DFT results

DFT-PBEsol run on La₂MnAlO₆ (P4/mmm, No. 123), at 16 gigapascals (remark: doubtful) finished: near-EF spin polarization = -54.02 %, largest local magnetic moment (spin contribution) = 2.216 Bohr magnetons
DFT-PBEsol run on Fe₃Co₂ (Fmmm, No. 69) finished: near-EF spin polarization = -36.10 %, largest local magnetic moment (spin contribution) = 2.395 Bohr magnetons
DFT-PBEsol run on Ni₃Ag₄ (I4/mmm, No. 139) finished: near-EF spin polarization = -38.62 %
DFT-PBEsol run on Cu₂ZnSnO₄ (P-3m1, No. 164) finished: near-EF spin polarization = -43.26 %, largest local magnetic moment (spin contribution) = 0.171 Bohr magnetons
DFT (LDA) run on V₂W₂Se₇Te (P3m1, No. 156) (remark: doubtful: the smearing may have much effect on the result) finished: near-EF spin polarization = -8.87 %, largest local magnetic moment (spin contribution) = 0.490 Bohr magnetons
DFT-PBE run on Cr2CoGa (Fm-3m), at 4.5 GPa (remark: doubtful) finished: near-EF spin polarization = 66.77 %
DFT-PBE run on WCrO6 (P4/mmm), on the lattice of WMoO6 (remark: doubtful) finished: near-EF spin polarization = -46.75 %
PBE+D3(BJ) run on FeI2 (P4/mmm), on the lattice of CuI2 finished: near-EF spin polarization = -86.20 %, largest local magnetic moment (spin contribution) = 3.003 Bohr magnetons [expt.: unstrained FeI2 (P-3m1): ordered moment = 3.7 μB (for Fe)]
DFT-PBEsol run on Mn₂PAs (Pmn2₁, No. 31), (001) in-plane biaxial strain of +3%, no out-of-plane cell relaxation finished: near-EF spin polarization = -31.94 %, largest local magnetic moment (spin contribution) = 1.727 Bohr magnetons, mean in-plane stress (negative in compression) = 9.467 GPa
WC run on Zr2MoTiSe8, sheet finished: near-EF spin polarization = 8.15 %, largest local magnetic moment (spin contribution) = 0.290 Bohr magnetons
DFT-PBEsol run on TaTi₄N₅ (P-6m2, No. 187) finished: near-EF spin polarization = 10.71 %
DFT-PBE run on Sr₂FeOsO₆ (P4/mmm, No. 123), P4/mmm configuration, 33% heteroatomic pairs finished: near-EF spin polarization = -6.05 %
DFT-PBE run on La2ScRuO6 (P4/mmm) (remark: doubtful) finished: near-EF spin polarization = -38.72 %, largest local magnetic moment (spin contribution) = 0.671 Bohr magnetons
DFT-PBEsol run on Mn₄SeTe₃ (P-6m2, No. 187) (remark: not the ground state) finished: near-EF spin polarization = -28.56 %, largest local magnetic moment (spin contribution) = 3.513 Bohr magnetons
DFT-PBEsol run on Ba₂TiRuO₆ (P4/mmm, No. 123), fixed Sr₂TiRuO₆ cell (remark: doubtful) finished: near-EF spin polarization = 11.83 %, largest local magnetic moment (spin contribution) = 0.242 Bohr magnetons
DFT-PBE run on Os₃Si (Fm-3m, No. 225), fixed Mo₃Si cell (remark: doubtful) finished: near-EF spin polarization = 2.57 %, largest local magnetic moment (spin contribution) = 0.098 Bohr magnetons